DFT results

With r2SCAN, we obtain for the (10-11) surface plane of Gadox (Gd2O2S) (t_film = 11.8 Å) a calculated bandgap energy of 0.68 eV. When bulk Gd2O2S (P-3m1) is measured, the optical gap is 4.6 eV (roughly, at an unstated temperature). Calculations on the (10-11) IrCo surface (space group P-3m1) (t_film = 4.4 Å) with HSE06 yield a calculated bandgap energy of 0.00 eV. With PBEsol, we obtain for NdCoGe2 (space group Cmcm) a calculated bandgap energy of 0.00 eV. With HSE12s+SOC, we obtain for the (1 1 0) CaMgAuIn surface (space group C2/m) (t_film = 8.2 Å) a calculated bandgap energy of 0.00 eV. Calculations on the (010) surface of IrPdSi2 (space group P21/m) (10.5 Å film) with HSE06 yield a calculated bandgap energy of 0.00 eV. Calculations on a (101) film of LaPd4In2 (about 9 Å thick (on the ordered crystal's own axes), with Cd for the outermost In) with r2SCAN yield a calculated bandgap energy of 0.00 eV. With HSE06+D3, we obtain for a two-dimensional crystal of TiSnS3Se (space group Pm) (1L) a calculated bandgap energy of 1.19 eV. Calculations on a (11-20)-oriented film of RuAgCu2 (thickness of about 8 Å, with substitution of the outermost Ag by Rh) with HSE06 yield a calculated bandgap energy of 0.00 eV. Calculations on SrAu6Ge (space group R-3m) with HISS yield a calculated bandgap energy of 0.00 eV. Calculations on the (1 0 0) CdHg3ZnTe5 surface (space group Imm2) (t_film = 4.5 Å) with HSE06 yield a calculated bandgap energy of 2.11 eV. With PBEsol, we obtain for the (1 0 0) La4HfAs5 surface (space group I4) (t_film = 18.8 Å) a calculated bandgap energy of 0.00 eV. Calculations on the (110) surface of In2PAs (space group P4/mmm) (8.3 Å film) with PBEsol+D3(BJ) yield a calculated bandgap energy of 0.00 eV.